Task: estimate the DFT-r2SCAN result for Pd₈Si₂Bi (#12).
Answer: unit-cell parameter a 15.12 Å, unit-cell parameter b 3.836 Å, unit-cell parameter c 6.382 Å, mass per unit volume 10.74 g/cm^3, average distance from each atom to its closest neighbor 2.459 Å and β (conventional cell) 111.2 °

Q: What does DFT-r2SCAN give for Zr₈Rh₂FeNi (#90) (-2.25% isotropic strain within the (001) plane)?
A: The strain perpendicular to the (001) plane is 2.216 %.

Task: estimate the RS-DDH result for Cs₄In₄As₃P (#1).
Answer: calculated band gap 1.08 eV

Task: estimate the DFT-r2SCAN result for BaSrZrTiO₆ (#99).
Answer: formation enthalpy -3.53 eV/atom

Task: estimate the DFT-r2SCAN result for Ba2YZrO6 (C2/m).
Answer: unit-cell parameter a 10.52 Å, unit-cell parameter b 6.069 Å, unit-cell parameter c 6.110 Å, mass per unit volume 5.752 g/cm^3, average distance from each atom to its closest neighbor 2.238 Å and β (conventional cell) 125.4 °

Q: What does DFT-r2SCAN give for Ta₂W₂Ir (#139)?
A: The formation enthalpy is -0.24 eV/atom.

Task: estimate the MVS result for MgFePd₆ (#123) (-1% isotropic strain within the (001) plane).
Answer: DOS within ~0.2 eV of EF 0.792 states/eV per atom, spin polarization near the Fermi level -29.39 % and largest atomic spin magnetic moment 3.473 Bohr magnetons

Q: What does PET-OMAD-S (machine-learned potential) give for LaVS₄ (#88)?
A: The bulk modulus B is 53 GPa.

Task: estimate the DFT-PBEsol result for Fe4CoPd2Ni (I4/mmm).
Answer: DOS within ~0.2 eV of EF 0.786 states/eV per atom, spin polarization near the Fermi level -58.78 %, largest atomic spin magnetic moment 2.727 Bohr magnetons, magnetocrystalline anisotropy per atom (positive favours an easy axis over an easy plane) 0.004 meV atom⁻¹, magnetocrystalline anisotropy energy density (positive for an easy axis) 0.056 MJ/m³ and orbital moment m_orb of the most strongly magnetic element 0.057 Bohr magnetons

Q: What does DFT-PBEsol give for Na2LuScTe4 (P2/m) (remark: without LO-TO splitting)?
A: The top zone-centre optical mode is 221 cm⁻¹.

Q: What does rev-vdW-DF2 give for H₃PO₄ (phosphoric acid) (#8) (under 2 GPa pressure)?
A: The atomic volume is 8.4 A^3/atom.
As measured, H3PO4 (P212121) at ambient pressure has a volume of 8.72 Å³/atom (295 K, diffraction).

Task: estimate the r2SCAN0 result for C₁₂H₃₆Cl₁₂O₆S₆Tc₃ (#2).
Answer: calculated band gap 4.44 eV

Q: What does r2SCAN+D4 give for C₇H₅NO₅ (#2)?
A: The directionally averaged hole effective mass (harmonic mean) is 3.014 mₑ.

Q: What does DFT-PBEsol give for Ni₂Fe₂Co₃ (#160)?
A: The mass per unit volume is 9.094 g/cm^3, the average distance from each atom to its closest neighbor is 2.452 Å, the unit-cell parameter a is 2.463 Å, the unit-cell parameter c is 42.32 Å and the ⟨dNN⟩ (Ni site, 12-fold coordination) is 2.465 Å.

Q: What does DFT-r2SCAN give for MgZnPbCrO₆ (#146)?
A: The mass per unit volume is 6.181 g/cm^3, the average distance from each atom to its closest neighbor is 1.878 Å, the unit-cell parameter a is 5.425 Å, the unit-cell parameter c is 14.07 Å and the ⟨dNN⟩ (Cr site, 6-fold coordination) is 1.888 Å.

Q: What does WC give for Ta₅Ni (#65) (remark: doubtful: it includes the strain energy of another functional's geometry)?
A: The relative energy vs. the P4/mmm polymorph is 18.04 meV atom⁻¹.

Task: estimate the PBEsol+SOC result for BaPrAlO4 (Fmm2).
Answer: largest atomic spin magnetic moment 1.858 Bohr magnetons and largest absolute orbital contribution to an atom's magnetic moment 1.473 Bohr magnetons

Task: estimate the DFT-r2SCAN result for V₅Ru₂Fe (#139).
Answer: atomic volume 12.8 A^3/atom

Task: estimate the DD-r2SCANH result for TiSiO4 (I41/a).
Answer: calculated direct band gap 4.404 eV

Task: estimate the RS-DDH result for C₆H₆IP (#11).
Answer: calculated band gap 4.88 eV

Task: estimate the DFT-r2SCAN result for Ni₂Mo₃O₈ (#186) (+1% isotropic strain within the (0001) plane) (remark: doubtful: this method may have relaxed the cell to another structure than the given one).
Answer: unit-cell parameter a 5.812 Å, unit-cell parameter c 10.02 Å, mass per unit volume 6.044 g/cm^3, average distance from each atom to its closest neighbor 1.963 Å, shortest O–neighbor distance in the first coordination shell 1.863 Å and longest O–neighbour distance in the first coordination sphere 2.157 Å
As measured, unstrained Ni2Mo3O8 (P63mc) has a = 5.747, c = 9.863 Å (15 K, neutron powder diffraction).

Q: What does MACE-MPA-0 (machine-learned potential) give for Pt2MoTeSe5 (Cm) (remark: doubtful: it relaxed to a cell whose proportions differ from the given one's by over 8%)?
A: The formation enthalpy is -0.34 eV/atom.

Task: estimate the DFT-r2SCAN result for YSbS (#59) (in the unit cell of YAsS).
Answer: DOS within ~0.4 eV of EF 0.073 states/eV per atom

Task: estimate the WC result for Ta₄V₆GeSi (#164) (+1% isotropic strain within the (0001) plane).
Answer: calculated band gap 0.00 eV